DFT results

monoclinic In2Ge2O7 by PBE0@PBE -> calculated smallest direct gap 4.448 eV; vs experimental value: band gap = 4.43 eV
orthorhombic ordered Ta0.5Nb0.5N (Imm2) by SevenNet-0 (machine-learned potential) -> formation enthalpy -0.99 eV per atom
orthorhombic NiSi (Pmmn), (010) surface plane, 4.9 Å thick film by LDA (VWN) -> DOS at the Fermi level 0.483 states/eV per atom
cubic ordered AlAs0.75P0.25 (P-43m) by PBEsol0 -> calculated max. energy gap near E_F 2.606 eV, calculated electronic gap between occupied and empty levels 2.606 eV
HfMoN2 (P-6m2), (11-20) surface, 4.5 Å film by DFT (PBEsol) -> calculated band-gap energy 0.00 eV
AuCu3-type YSn3 by DFT (PBEsol) -> lattice parameter along the a axis 4.645 angstrom, calculated density 7.373 g/cc, nearest-neighbor distance averaged over all atoms 3.285 angstrom, shortest interatomic distance 3.285 angstrom; vs experimental value: a = 4.667 Å (experimental value quoted from Kawashima et al.)
triclinic H5P3O10 (P-1) by MACE-MPA-0+D3(BJ) (machine-learned potential) -> G_H 24.52 GPa, VRH Young's modulus 60.09 GPa, highest Γ-point phonon frequency of the simulation cell 3396 cm⁻¹, Poisson's ratio ν_H in the Hill approximation 0.225
orthorhombic NbWSSe3 (Pmm2), substitutional vanadium on the Nb site (next to 4 S and 2 Se), 1-in-4 replacement by rVV10 -> density of states within about 0.4 eV of the Fermi energy 0.449 states/eV per atom
tetragonal LaMn2Si2 (I4/mmm) by DFT (PBE) -> density of states within about 0.2 eV of the Fermi energy 0.615 states/eV per atom, spin polarization around the Fermi energy -13.17 %, maximum atom-resolved spin moment 1.853 Bohr magnetons; vs experimental value: ordered moment = 2.4 μB (for Mn, 2 K, neutron diffraction)
orthorhombic ordered Cd0.25Zn0.75O (Amm2) by DFT (PBEsol) -> calculated max. energy gap near E_F 0.265 eV, calculated electronic gap between occupied and empty levels 0.265 eV; vs experimental value: Cd0.25Zn0.75O (alloy, P63mc): band gap = 2.46 eV (film, near-band-edge luminescence)
trigonal ordered InAs0.5Sb0.5 (P3m1) by DFT (PBE) -> calculated electronic gap between occupied and empty levels 0.000 eV
WTeSe, sheet by DFT (PBE) (remark: doubtful: it includes the strain energy of another functional's geometry) -> alloy formation energy referenced to the corresponding WTe2 and WSe2 sheets -10.52 meV atom⁻¹
cubic MnS (Fm-3m), (110) surface plane, 8.5 Å thick film by DFT (PBEsol) -> net magnetization 1.92 Bohr magnetons per atom
Ag2MgGeS4 (Ama2) by DFT (PBEsol) -> formation enthalpy -0.53 eV per atom
orthorhombic ordered Hf0.25Zr0.75O2 (Pmm2), substitutional N on the O site (site 6 of 6), 1-in-16 replacement by DFT (PBE) -> lattice parameter along the a axis 3.660 angstrom, b 7.244 angstrom, c-axis lattice parameter 5.233 angstrom, average distance from the impurity site to the 2 nearest atoms 2.085 angstrom, atomic volume change ΔΩ/Ω_0 0.623 %
Hf3TiO8 (C222), neutral Hf vacancy (site 2 of 2), 36-atom cell, from the pure elements by optB86b-vdW (remark: doubtful: it includes the strain energy of another functional's geometry) -> ΔE_f 17.77 eV